Computed values

PET-OMAD-S (machine-learned potential) predicts that AuCuHgSnS$_{4}$ (#82) (remark: without LO-TO splitting) has an ω$_{max}$(Γ) of 314 cm⁻¹.
r2SCAN predicts that Cd$_{2}$Zn$_{2}$S$_{3}$Te (#160) (ε$_{biax}$ = -2% in the (0001) plane) (remark: without LO-TO splitting) has an ω$_{max}$(Γ) of 336 cm⁻¹.
SCAN+rVV10 gives TiAuZn2 (F-43m) a formation energy of -0.4 eV/atom.
PET-OMat-S (machine-learned potential) predicts that NaGeP (#186) has a polycrystalline shear modulus in the Voigt-Reuss-Hill approximation of 23.96 GPa, a modulus of elasticity (Hill average) of 59.28 GPa, a C11 of 93.48 GPa, a C12 of 17.53 GPa, a C13 of 17.49 GPa and a C33 of 55.62 GPa.
PBEsol predicts that HfCuGa$_{2}$ (#123) (lattice fixed to that of TaCuGa$_{2}$) has a near-Fermi-level density of states (DOS, window half-width ≈ 0.2 eV) of 0.301 states/eV per atom, an average electron speed at the Fermi level of 6.837 10⁵ m/s, a free-carrier plasma energy averaged over all directions of 5.378 eV, an intraband plasma frequency ω$_{p}$ (E ∥ ab) of 5.021 eV, a Drude ħω_p (c-axis component) of 6.029 eV and a directionally averaged resistivity–mean free path product of 13.64 10⁻¹⁶ Ω m².
rev-vdW-DF2 gives Lu$_{2}$InBiO$_{6}$ (#146) (remark: doubtful: it includes the strain energy of another functional's geometry) a formation energy of -2.6 eV/atom.
HSE06 gives FeC$_{2}$N$_{2}$SeS (#8) (remark: not the ground state) a computed bandgap of 2.5 eV.
HSE06 predicts that CsK2ScP2O8 (P-3m1) (+1.2% uniaxial strain along [11-20]) has an atomic volume of 15 A^3/atom. When unstrained CsK2ScP2O8 (P-3m1) is measured, the volume is 14.72 Å³/atom (293 K, diffraction).
rVV10 predicts that Se$_{2}$Te (#5) (remark: doubtful: it relaxed to a cell whose proportions differ from the given one's by over 8%) has a formation energy of 0.0 eV/atom.
PBEsol gives Heusler TaNi$_{2}$Ga (lattice fixed to that of HfNi$_{2}$Ga) a near-Fermi-level density of states (DOS, window half-width ≈ 0.2 eV) of 0.572 states/eV per atom, an average electron speed at the Fermi level of 3.595 10⁵ m/s and a highest spin magnetic moment among all atomic sites of 0.000 μ_B.
TPSSh predicts that 2H-YCuO$_{2}$ (#194) has a computed E$_{g}$^dir of 3.783 eV.
PBEsol gives HInSe$_{2}$ (#160) (remark: doubtful) an ε$_{s}$ of 16.
r2SCAN predicts that Al$_{3}$InAsSb$_{3}$ (#8) has a ρ of 4.558 g/cm3, an average nearest-neighbor distance of 2.576 angstrom, an a-axis lattice constant of 8.703 angstrom, a cell parameter along the b axis of 8.684 angstrom, a unit cell dimension c of 7.503 angstrom and a cell angle beta (conventional cell) of 125.2 °.
PBEsol gives SrAg2SiS3Se (P1) (remark: doubtful) a mean clamped-ion dielectric constant of 7.268 and a n$_{avg}$ (long-wavelength limit, mean over directions) of 2.696.
MACE-MPA-0 (machine-learned potential) predicts that Mg$_{5}$Au (#123) has an atomic volume of 21 A^3/atom.
PET-OMAD-S (machine-learned potential) predicts that Ge$_{3}$Sn$_{2}$Se$_{4}$Te (#160) has an atomic volume of 24 A^3/atom.
r2SCAN predicts that Sr4MgTe5 (I4/mmm) has a formation energy of -1.8 eV/atom.
rSCAN gives In4P3Sb (I-42m) a computed bandgap of 0.6 eV.
PBEsol gives 1T-palladium diselenide (at 5 gigapascals) a near-Fermi-level density of states (DOS, window half-width ≈ 0.2 eV) of 0.421 states/eV per atom.
rVV10 gives Bi3SbTe6 (Pm) a highest zone-center phonon frequency of the computed cell of 140.9 cm⁻¹ and a mixing energy relative to Sb$_{2}$Te$_{3}$ and Bi$_{2}$Te$_{3}$ in the R$\bar{3}$m structure of 0.996 meV atom⁻¹.
HSE06 gives PrAlSe2 (Pm) (on the lattice of PrGaSe2) a highest spin magnetic moment among all atomic sites of 1.916 μ_B.
HSEsol gives SrCuZn$_{2}$In (#44) (lattice fixed to that of SrAgZn$_{2}$In) a computed bandgap of 0.0 eV.
HSE06 gives AuBiW$_{2}$O$_{8}$ (#2) a minimum optical phonon frequency ω$_{min}$ at the Γ point (imaginary modes negative) of -66.07 cm⁻¹.
LDA gives Co$_{3}$Ni (#221) a near-Fermi-level density of states (DOS, window half-width ≈ 0.4 eV) of 1.208 states/eV per atom, a spin polarization near E$_{F}$ of -57.09 % and a highest spin magnetic moment among all atomic sites of 1.616 μ_B.